First-principles data

When the (100) tetragonal Li2BaSiS4 surface (I-42m) is calculated with r²SCAN, the ionization potential is 6.28 eV.

When tetragonal Cd4BeTe5 (I-4m2) is calculated with G0W0 with spin-orbit coupling, the calculated band gap is 1.82 eV.

When Mo2O3 (R-3c) is calculated with HSE06, the volume is 10.7 Å³/atom.

When tetragonal La3AgIn2Te8 (I-42d) is calculated with r²SCAN, the magnetic moment is 0.00 μB/atom.

We ran phonons at Γ and the response to a field (r²SCAN) on trigonal Y3Ag2AuTe6 (P31m) (temperature: 900, bands: hse06, carriers: holes, doping: 19) and found that its static permittivity, as AMSET was given it is 17.8 and its polar phonon's effective energy is 17 meV.

When the (11-20) surface of Sc2Tc3Ru (P63/mmc) is calculated with r²SCAN, the surface energy is 2.39 J/m2.

We ran r²SCAN on the (01-15) rhombohedral silicon sesquioxide surface (R-3c) (remark: may be polar) and found that its surface energy is 1.37 J/m2.

When rhombohedral Ti4Ge2N7 (R3m) is calculated with r²SCAN, the density is 4.90 g/cm³, the energy above competing phases is 238 meV/atom, the cohesive energy is 5.66 eV/atom and the states at Fermi level is 0.26 per eV per atom.

We ran r²SCAN on Ba7Bi8O24 (I-4) and found that its width of the clear window above the lowest plasmon is 0.00 eV, its width of the hyperbolic range of photon energy is 0.00 eV, its chroma C* is 15, its lightness L* is 36, its redness a* is -5 and its yellowness b* is -14.

When the (100) cubic potassium orthovanadate surface (P213) is calculated with r²SCAN+rVV10, the surface energy is 0.49 J/m2.

When monoclinic Pt3SnO8 (P21/c) (temperature: 900, bands: hse06, carriers: electrons, doping: 19) is calculated with perturbation theory (r²SCAN), the electronic permittivity, as AMSET was given it is 9.3.

We ran a learned potential, quasi-harmonic to first order, on a structure that the potential relaxed and DFT didn't on SiOS (I41/a) and found that its mean linear thermal expansion at 300 K by a learned potential is 16.4 10⁻⁶/K, its mean Grüneisen parameter at 300 K by a learned potential is 0.32, its thermal pressure coefficient at 300 K by a learned potential is 0.52 MPa/K, its thermal expansion along a at 300 K by a learned potential is 4.1 10⁻⁶/K, its thermal expansion along b at 300 K by a learned potential is 4.1 10⁻⁶/K and its thermal expansion along c at 300 K by a learned potential is 40.9 10⁻⁶/K.

We ran r²SCAN+rVV10 on rhombohedral LiMg3PtAg3 (R-3m) and found that its magnetic moment is 0.00 μB/atom.

When tetragonal HgGa2GeAs4 (I-42m) (temperature: 300, grain: 50) is calculated with Boltzmann equation in PET-MAD, on a structure that the potential relaxed and DFT didn't, the share of the lattice thermal conductivity that is tunnelling between modes at 300 K by the Boltzmann equation in a learned potential is 1.27 %, the share of the heat-carrying phonons' scattering that is by four-phonon collisions at 300 K by the Boltzmann equation in a learned potential is 14.0 %, the free path beyond which half of the heat is carried at 300 K by the Boltzmann equation in a learned potential is 77.8 nm, the lattice thermal conductivity along a at 300 K by the Boltzmann equation in a learned potential is 7.42 W/(m K), the lattice thermal conductivity along b at 300 K by the Boltzmann equation in a learned potential is 7.42 W/(m K) and the lattice thermal conductivity along c at 300 K by the Boltzmann equation in a learned potential is 6.54 W/(m K).

We ran HSE06 on tetragonal vanadium(V) oxide (P4/nmm) and found that its formation energy is -2.32 eV/atom. Measurements on V2O5 (Pmmn) find a formation enthalpy of -1552 kJ/mol (298 K).

We ran DD-RSH-CAM with spin-orbit coupling on monoclinic TlNbO2F2 (Cc) and found that its calculated band gap is 5.62 eV.

When AcZrNbO6 (P2/m) is calculated with PBE0, the electronic permittivity is 3.91, the lowest optical vibration at Γ is 57 cm⁻¹ and the highest vibration at Γ, with the longitudinal shift is 751 cm⁻¹.

We ran HSE06 on HfMo2O8 (R-3) and found that its calculated least direct gap is 5.34 eV.

We ran r²SCAN with the coupling to phonons on rhombohedral V2TcC (R-3m) (spin-orbit: if heavy) and found that its Sommerfeld coefficient γ in r2SCAN, with any correction for spin-orbit coupling is 10.54 mJ/(mol K²).

We ran r²SCAN+rVV10 on the (3-2-12) rhombohedral Ge3Ir2S3 surface (R-3) (remark: may be polar) and found that its surface energy is 1.32 J/m2.

We ran r²SCAN, Reuss's bound at 300 K on rhombohedral AuGaO2 (R-3m) and found that its Reuss bulk modulus at 300 K by r2SCAN is 165.7 GPa.

We ran r²SCAN on orthorhombic Li3MgHf12N16 (Immm) and found that its width of the clear window above the lowest plasmon is 0.46 eV, its width of the hyperbolic range of photon energy is 0.36 eV, its chroma C* is 43, its lightness L* is 51, its redness a* is 43 and its yellowness b* is 1.

We ran Boltzmann equation in r²SCAN on La3Au3Bi4 (I-43d) (temperature: 300) and found that its mean lattice thermal conductivity at 300 K by the Boltzmann equation in r2SCAN is 1.32 W/(m K), its lattice thermal conductivity in its worst direction at 300 K by the Boltzmann equation in r2SCAN is 1.32 W/(m K), its ratio of the best direction's lattice thermal conductivity to the worst's at 300 K by the Boltzmann equation in r2SCAN is 1.00, its mean width of the phonons, as a share of their frequency, at 300 K by the Boltzmann equation in r2SCAN is 1.65 % and its share of the lattice thermal conductivity that is tunnelling between modes at 300 K by the Boltzmann equation in r2SCAN is 9.31 %.

When ScTaIr2Sb2 (I-42d) is calculated with r²SCAN, the bulk modulus is 165 GPa.

We ran HSE06 on β-lutetium pyrosilicate and found that its calculated band gap is 6.51 eV. As measured, it has an optical gap of 7.15 eV (10 K, exciton peak in synchrotron VUV luminescence excitation).

When the (102) monoclinic Zr4TiSnO12 surface (P21) is calculated with r²SCAN, the surface energy is 1.31 J/m2.

When monoclinic GaAlO3 (Cc) is calculated with r²SCAN, the density is 3.49 g/cm³, the energy above competing phases is 103 meV/atom and the cohesive energy is 5.56 eV/atom.

We ran r²SCAN on boron trioxide-II and found that its density is 3.10 g/cm³ and its cohesive energy is 6.71 eV/atom. When it is measured, the density is 3.11 g/cm³ (B2O3-II). When B2O3 (phase not stated) is measured, the cohesive energy is 3145.7 kJ/mol (298 K, standard enthalpy of atomisation).

When trigonal ordered Ge0.125Si0.875O2 (P3121) is calculated with r²SCAN, the formation energy is -2.86 eV/atom.

We ran r²SCAN on tetragonal NaLi3Cu2Sn2 (P-4m2) and found that its volume is 16.5 Å³/atom.

When orthorhombic (ClF4)(BF4) (Amm2) is calculated with the Bethe-Salpeter equation for an X-ray absorption spectrum (on r²SCAN's bands), the cross-section at the first peak of the Cl K edge by the Bethe-Salpeter equation is 0.82 Mb.

We ran perturbation theory (r²SCAN) on HgIn2Te4 (P-42m) (temperature: 600, bands: hse06, carriers: holes, doping: 19) and found that its electronic permittivity, as AMSET was given it is 9.6.